Computed values

Calculations on Ca2VO4 (I-42d) (spins ferromagnetic) with DFT (PBEsol) yield a largest spin moment on one atom of 0.853 μB.
With DFT (PBEsol), we obtain for InB3P3As (No. 8) (biaxially strained by -1% in the (001) plane) a volume of 15.0 Å³/atom.
Calculations on CoIr2Y2 (No. 71) with PET-OMat-S (machine-learned potential) (remark: without LO-TO splitting) yield a highest zone-center phonon frequency of 226 cm-1.
Calculations on Ga2InY2As5 (No. 107) with OFR2 yield a density of states within about 0.2 eV of the Fermi level of 0.329 states/eV per atom.
With PET-OMAD-S (machine-learned potential), we obtain for AuSbTe (No. 15) (remark: doubtful: it relaxed to a cell whose proportions differ from the given one's by over 8%) a shear modulus (Hill average) of 22.16 GPa, a Young's modulus (Hill average) of 55.61 GPa, a Poisson's ratio (Hill average) of 0.255, a longitudinal speed of sound in a polycrystal of 2.649 km/s, a transverse speed of sound in a polycrystal of 1.519 km/s and an elastic Debye temperature of 170.2 K.
With HSE06 hybrid DFT, we obtain for SnPb3Te4 (No. 12) (biaxially strained by +1% in the (001) plane) a theoretical band gap of 0.85 eV.
Calculations on HfAu2BaS4 (No. 23) with PET-OMAD-S (machine-learned potential) yield a bulk modulus of 37 GPa.
Calculations on ZnMnS2 (No. 156) (ISPIN = 1) with r2SCAN meta-GGA yield a theoretical band gap of 0.00 eV.
With SevenNet-0 (machine-learned potential), we obtain for Cu4MnTe4 (I-42m) a shear modulus (Hill average) of 11.92 GPa, a Young's modulus (Hill average) of 33.18 GPa, an elastic constant C11 of 56.47 GPa, an elastic constant C12 of 45.69 GPa, an elastic constant C13 of 46.79 GPa and an elastic constant C33 of 69.70 GPa.
Calculations on C8H5ClN4 (No. 2) (pressure: 4.5 GPa) with rVV10 (remark: without LO-TO splitting) yield a highest zone-center phonon frequency of 3182 cm-1.
Calculations on AlCdAg6 (No. 123) with DFT-LDA yield a volume of 16.2 Å³/atom.
With HSE06 hybrid DFT, we obtain for TiNiO3 (No. 148) (R-3 configuration, 62% heteroatomic pairs) (remark: not the ground state; doubtful: it includes the strain energy of another functional's geometry) an energy relative to the R-3 order with 25% unlike pairs of 78.35 meV/atom.
Calculations on TiMgS3 (No. 15) with DFT (PBEsol) yield a volume of 21.2 Å³/atom.
Calculations on In2Rh (No. 225) with RPA@r2SCAN yield a formation energy of -0.34 eV/atom.
Calculations on GaW3C2 (No. 194) (biaxially strained by -0.8% in the (0001) plane) with TASK yield a theoretical band gap of 0.00 eV.
Calculations on Ca2ScAgTe4 (P2/m) with PET-MAD-S 1.6 (machine-learned potential) yield a volume of 29.4 Å³/atom.
Calculations on HgAg2SiSe3Te (No. 8) with DFT (PBEsol) yield a lattice constant a of 8.492 Å, a lattice constant b of 8.344 Å, a lattice constant c of 7.248 Å, a density of 6.368 g/cm³, a mean distance to the nearest neighbour of 2.454 Å and a β of the conventional cell of 124.8 °.
With HSE06 hybrid DFT, we obtain for OsV2 (No. 164) a theoretical band gap of 0.00 eV.
Calculations on VWGe4 (C2/m) (-2.4% biaxial strain in the (100) plane, other dimensions held) with PET-MAD-S 1.6 (machine-learned potential) yield an energy relative to the unstrained cell of 20.78 meV/atom and a mean in-plane stress, positive in tension of -10.02 GPa.
With PET-OMat-S (machine-learned potential), we obtain for Pd3CuSr2P4 (No. 115) a volume of 18.2 Å³/atom.
With DFT-LDA, we obtain for fluorite-type SrCl2 (No. 225) a volume of 26.1 Å³/atom. Measurements on it find a volume of 28.30 Å³/atom (diffraction).
Calculations on ZnLi3Fe8Ge4 (No. 139) with GAM (remark: doubtful) yield a formation energy of 0.15 eV/atom.
Calculations on TaS2 (No. 166) with r2SCAN meta-GGA yield a density of states within about 0.2 eV of the Fermi level of 0.508 states/eV per atom and a mean Fermi velocity of 5.276 10⁵ m/s.
With PET-OMat-S (machine-learned potential), we obtain for SnCoFe (No. 156) a lowest optical phonon at the zone centre (negative if imaginary) of 117.3 cm⁻¹.
Calculations on GaRu3 (No. 221) with SevenNet-0 (machine-learned potential) yield a shear modulus (Hill average) of 17.42 GPa, a Young's modulus (Hill average) of 51.09 GPa, an elastic constant C11 of 275.1 GPa, an elastic constant C12 of 244.2 GPa, an elastic constant C44 of 18.86 GPa and a Poisson's ratio (Hill average) of 0.467.
With CHGNet 0.3.0 (machine-learned potential), we obtain for W5Ta2 (No. 12) (biaxially strained by +2% in the (001) plane) a volume of 16.8 Å³/atom.
Calculations on PtTbC2 (No. 38) ([100] axis strained uniaxially by +2%) with r2SCAN meta-GGA (remark: doubtful: the cells may be in different spin or electronic states, so their differences needn't come from the stated change) yield a net magnetic moment of 1.47 μB/atom.
Calculations on Au3Ag5 (No. 38) with PET-OMat-S (machine-learned potential) yield a shear modulus (Hill average) of 21.28 GPa, a Young's modulus (Hill average) of 59.75 GPa, a Poisson's ratio (Hill average) of 0.404, a longitudinal speed of sound in a polycrystal of 3.169 km/s, a transverse speed of sound in a polycrystal of 1.272 km/s and an elastic Debye temperature of 164.2 K.
Calculations on RuCuCe2Si2 (No. 115) with DFT (PBEsol) (remark: doubtful) yield a density of states within about 0.2 eV of the Fermi level of 2.321 states/eV per atom.
Calculations on Sn2Nb (No. 70) with DFT (PBEsol) yield a density of states within about 0.4 eV of the Fermi level of 0.527 states/eV per atom.
With r2SCAN+rVV10, we obtain for CoI3 (C2/m) (remark: doubtful) a hole mass (harmonic mean over directions) of 1.284 m_e.
Calculations on GaNi6Co (No. 123) with DFT-LDA yield a net magnetic moment of 0.53 μB/atom.